Calculated properties

chalcopyrite MgSiN2 (I-42d) by r2SCAN -> ρ 3.16 g cm⁻³, energy above the convex hull of competing phases 33 meV/atom, atomisation energy per atom 5.33 eV/atom; vs measured: MgSiN2 (Pna21): density = 3140 kg/m³ (ceramic, 300 K)
Mg2GeO4 (P4122), spin polarization neglected by r²SCAN+U -> mean atomic volume 10.1 Å³ per atom; vs measured: Mg2GeO4 (Fd-3m): volume = 10.01 Å³/atom (diffraction)